Compound & Space group & System & Functional & Remark & Result & experiment \\
\hline
MoMn2Al5 & I4/mmm & -4.5% uniaxial strain along [100] & r2SCAN & - & volume 14.0 Å³ per atom & - \\
Al5GaPN2Sb3 & Cm & - & r2SCAN & - & energy of formation -0.31 eV per atom & - \\
MgV$_2$O$_5$ & Cmcm & external pressure of 9 GPa & r2SCAN & doubtful & hole mass (harmonic mean over directions) 4.633 m_e & - \\
Ba$_2$SrTlO & P4/mmm & - & r2SCAN & - & bulk modulus 36 GPa & - \\
MgTe & R-3m & - & PET-OMAD-S+D3(BJ) (machine-learned potential) & - & bulk modulus 28 GPa & - \\
Ir$_5$CuAl$_4$ & P4/mmm & - & r2SCAN & - & lattice constant a 2.987 Å; lattice constant c 14.94 Å; density 14.12 g/cm³; mean distance to the nearest neighbour 2.557 Å; shortest distance from Cu to its first shell of neighbours 2.602 Å; longest distance from Cu to its first shell of neighbours 2.987 Å & - \\
Mg$_3$HgZnS$_5$ & R3m & under biaxial strain of +1% in the (11$\bar{2}$0) plane & SevenNet-l3i5 (machine-learned potential) & - & volume 23.5 Å³ per atom & - \\
baddeleyite-type TiO2 & P21/c & - & r2SCAN & - & bulk modulus 188 GPa & bulk modulus = 290 GPa (powder, high-pressure X-ray diffraction) \\
HgInAs & C2/m & +2.4% [001] uniaxial strain & PBEsol & - & density of states within about 0.2 eV of the Fermi level 0.341 states/eV per atom; uniaxial stress, positive in tension 1.161 GPa & - \\
SrNiGa$_3$ & I4mm & - & r2SCAN-L & doubtful: it includes the strain energy of another functional's geometry & energy of formation -0.45 eV per atom & - \\
TiNi$_5$ & P6$_3$/mmc & - & MEAM (force field) & - & lowest optical phonon at the zone centre (negative if imaginary) 47.70 cm⁻¹ & - \\
In$_2$Al$_5$As$_6$Bi & R3m & - & MACE-MPA-0 (machine-learned potential) & - & lowest optical phonon at the zone centre (negative if imaginary) 21.23 cm⁻¹ & - \\
ZrSSe & Pmn2$_1$ & - & optB86b-vdW & - & hole mass (harmonic mean over directions) 0.311 m_e & - \\
Co$_2$Cu$_3$Ni$_3$ & Pm & - & PET-OMat-S (machine-learned potential) & - & shear modulus (Hill average) 73.89 GPa; Young's modulus (Hill average) 194.8 GPa; Poisson's ratio (Hill average) 0.319; longitudinal speed of sound in a polycrystal 5.544 km/s; transverse speed of sound in a polycrystal 2.861 km/s; elastic Debye temperature 427.0 K & - \\
C9H5N & P-1 & at 4 GPa & LDA & - & hole mass (harmonic mean over directions) 2.234 m_e & - \\
Mn$_3$Si & P6$_3$/mmc & - & MACE-MPA-0 (machine-learned potential) & not the ground state & elastic constant C44 29.20 GPa; Poisson's ratio (Hill average) 0.405; longitudinal speed of sound in a polycrystal 5.197 km/s; transverse speed of sound in a polycrystal 2.080 km/s; elastic Debye temperature 315.1 K & - \\
BaFeSbO$_6$ & P312 & ferromagnetic & r2SCAN & - & largest spin moment on one atom 2.547 μB & - \\
Zr$_2$Si$_2$CGe$_3$ & Cmm2 & - & SOGGA & - & energy of formation 0.07 eV per atom & - \\
AgAu$_2$AsS$_4$ & Pmn2$_1$ & - & MACE-MPA-0 (machine-learned potential) & - & energy of formation 0.00 eV per atom & - \\
Pd$_2$AgSn & P4/mmm & - & PET-OMat-S (machine-learned potential) & - & energy of formation -0.35 eV per atom & - \\
Ba$_3$La$_6$CoIr$_2$ & P$\bar{3}$1m & - & PBEsol & - & elastic constant C33 28.19 GPa; elastic constant C44 8.19 GPa; Poisson's ratio (Hill average) 0.298; longitudinal speed of sound in a polycrystal 2.423 km/s; transverse speed of sound in a polycrystal 1.299 km/s; elastic Debye temperature 130.0 K & - \\
Ba$_2$ScTaO$_6$ & P4/mmm & - & r2SCAN & - & lattice constant a 4.108 Å; lattice constant c 8.335 Å; density 7.043 g/cm³; mean distance to the nearest neighbour 2.173 Å & - \\
La$_2$Ni$_4$CuSi$_3$ & P$\bar{4}$m2 & under biaxial strain of -0.5% in the (110) plane & r2SCAN & - & volume 16.0 Å³ per atom & - \\
Rb$_2$KAg$_3$Sb$_2$ & R$\bar{3}$m & under biaxial strain of -2% in the (10$\bar{1}$0) plane & PET-OMat-S (machine-learned potential) & - & energy relative to the unstrained cell 1.836 meV/atom; mean in-plane stress, positive in tension -0.419 GPa & - \\